| formula | symmetry | case | method | remark | cell volume per atom [Å³ per atom] | measured |
|---|---|---|---|---|---|---|
| CuGa2AsS2 | I-4m2 | - | r²SCAN | - | 20.0 | - |
| Y2LuF3Br6 | C2/m | - | HSE06+D3(BJ) | - | 27.3 | - |
| Ta5Rh | P4/mmm | - | DFT-LDA | - | 16.5 | - |
| TaCoAl5 | P4/mmm | - | PET-OMat-S (machine-learned potential) | - | 15.5 | - |
| LaIr2GeSi | I4mm | - | r²SCAN | - | 18.2 | - |
| BaCaSe2 | P6_3/mmc | - | HSE | - | 30.8 | - |
| AuGaTe2 | P1 | - | PET-MAD-S 1.6 (machine-learned potential) | - | 30.2 | - |
| AsF4 | P1 | at 3 GPa | vdW-DF-C09 | - | 11.6 | - |
| Ba2CrVSO5 | I4mm | - | GGA-PBEsol | not the ground state | 13.4 | - |
| AgSbSn2 | P4/mmm | - | DFT-LDA | - | 23.4 | - |
| Sb2STeSe | P2/m | - | rVV10 | - | 29.1 | - |
| In4GaPAs4 | R3m | biaxially strained by +3% in the (0001) plane | HISS | - | 27.4 | - |
| Cu2ZnSnS4 | I-4 | biaxially strained by +2.4% in the (001) plane | GGA-PBEsol | - | 19.7 | unstrained Cu2ZnSnS4 (I-4): volume = 20.02 Å³/atom (293 K, diffraction) |
| Sr4AuGa | P4/mmm | - | HSE | - | 37.6 | - |
| Zn2HfO4 | C2/m | biaxially strained by +0.5% in the (010) plane | r²SCAN | - | 12.8 | - |
| Rb2Ca2PAs | P4mm | - | HSE | - | 34.2 | - |